Simulation summary

Ag2HgSnTe4 (211) (space group I-42m, #121) by r²SCAN+rVV10 -> surface energy 0.4 J/m²
SiTi3 (space group P4_2/n, #86) by PBEsol -> calculated band gap 0.0 eV
Hg2NaO2 (space group P-1, #2) by HSE06 -> calculated band gap 2.1 eV
Al2As4GaMn (space group I-42m, #121) by r2SCAN -> shear modulus μ 21 GPa, modulus of elasticity in tension 58 GPa
CoLa11NiSb10Te (space group P1, #1), double counting: fixed, bands: r2scan, kelvin: 600 by r²SCAN+DMFT at 600 K with no U on the anions and a fixed double counting -> smaller of the magnetic-ion shares of the valence and conduction band edge states in DMFT, taken as 0 when no gap exists or a wide band sets it 0.00 %
Sr2O(O3) (space group Cm) by r2SCAN -> density 4.19 g/cc, decomposition energy ΔEd (compound minus competing phases) 199 meV/atom, E_coh 4.39 eV per atom; vs measured: Sr2O(O3) (I4/mmm): density 4.78 g/cm³
lithium aluminum hydride (LiAlH4) (space group P2_12_12, #18) by r2SCAN -> magnetization M 0.0 Bohr magnetons per atom
indium(III) telluride (In2Te3) (space group R3m, #160), spin polarization neglected by r²SCAN+rVV10 -> volume per atom 34 Å^3/atom; vs measured: In2Te3 (F-43m): volume 35.18 Å³/atom (diffraction)
Cu2VW (space group Ibam, #72) by r2SCAN -> formation energy from the elements 0.0 eV per atom
C2O6Ta (space group P1, #1) by r²SCAN+rVV10 -> density 3.87 g/cc, decomposition energy ΔEd (compound minus competing phases) 77 meV/atom, E_coh 6.49 eV per atom
Ca5CoLiN2Pd3 (space group Pmm2, #25) by r2SCAN -> bulk modulus B0 69 GPa
IrTeF7 (space group C2) by r²SCAN+rVV10 -> calculated minimum direct band gap 2.03 eV
BiO6Y3 (space group P-1, #2) by r²SCAN+rVV10 -> magnetization M 0.0 Bohr magnetons per atom
Cr9Te (space group P4/mmm), double counting: fixed, bands: r2scan, kelvin: 600 by r²SCAN+DMFT at 600 K with a fixed double counting -> smaller of the magnetic-ion shares of the valence and conduction band edge states in DMFT, taken as 0 when no gap exists or a wide band sets it 0.00 %, DMFT average long-lived local moment per Cr atom 0.64 μ_B
Bi3RhZrIr3O14 (space group R-3m) by PBEsol -> volume per atom 12 Å^3/atom
BaBiCs (space group Pnma, #62), start: r²SCAN by G0W0@r²SCAN -> G0W0-corrected r2SCAN minimum direct band gap 1.74 eV, energy difference between the lowest direct and fundamental quasiparticle gaps (G₀W₀, r²SCAN starting point) 0.00 eV
Ti2RhCu2Ge2Si2 (space group Pnma) by r2SCAN -> density 6.78 g/cc, decomposition energy ΔEd (compound minus competing phases) 46 meV/atom, E_coh 4.90 eV per atom, density of states at the Fermi level 0.28 per eV per atom
AsNaO5Tc (space group Pnma, #62) by r2SCAN -> largest local moment 1.48 μ_B, saturation magnetisation μ_0M_s 0.00 T, ferromagnetic stabilization energy relative to the lowest competing magnetic order -166 meV per magnetic atom
BiGaO3 (space group P4mm, #99) by r2SCAN -> formation energy from the elements -1.7 eV per atom
FeF4 (space group I41/amd) by r2SCAN -> largest local moment 4.01 μ_B, saturation magnetisation μ_0M_s 0.00 T, ferromagnetic stabilization energy relative to the lowest competing magnetic order -117 meV per magnetic atom
SmMn2InSi2O10 (space group C2), (100) surface by r2SCAN -> surface energy 0.7 J/m²
strontium hexafluorotitanate (SrTiF6) (space group I4/m, #87) by the RPA on formation and cohesion (on r²SCAN's orbitals) -> cohesive energy E_coh from ACFDT-RPA 5.05 eV per atom
HgNbSe3 (space group P1) by r²SCAN+rVV10 -> formation energy from the elements -0.7 eV per atom
Al2O5Ta (space group P-1, #2) by r2SCAN -> calculated band gap 0.6 eV